First-principles data

When trigonal InGaSe2 in P-3m1 is calculated with PET-MAD-S 1.6+D3(BJ) (machine-learned potential), the volume is 27 Å³/atom.

We ran DFT (PBE) on cubic BAs in F-43m and found that its volume is 14 Å³/atom. Experiment gives BAs (F-43m) a volume of 13.63 Å³/atom (diffraction).

When cubic HgTe in F-43m is calculated with r2SCAN meta-GGA, the volume is 36 Å³/atom. In experiments on it, the volume is 33.85 Å³/atom (diffraction).

We ran DFT-LDA on CuAu-ordered InGaP2 in P-4m2 and found that its volume is 22 Å³/atom.

We ran DFT (PBEsol) on zinc-blende GaN in F-43m and found that its volume is 12 Å³/atom. In the lab, GaN (P63mc) shows a volume of 11.52 Å³/atom (diffraction).

When rhombohedral BN is calculated with r2SCAN+rVV10, the volume is 9 Å³/atom. Experiment gives BN (F-43m) a volume of 5.91 Å³/atom (diffraction).

When alpha-W is calculated with DFT (PBEsol), the volume is 16 Å³/atom. As measured, it has a volume of 15.85 Å³/atom (diffraction).

When gahnite (ZnAl2O4) is calculated with MACE-MPA-0 (machine-learned potential), the volume is 10 Å³/atom. Experimentally, it has a volume of 9.46 Å³/atom (diffraction).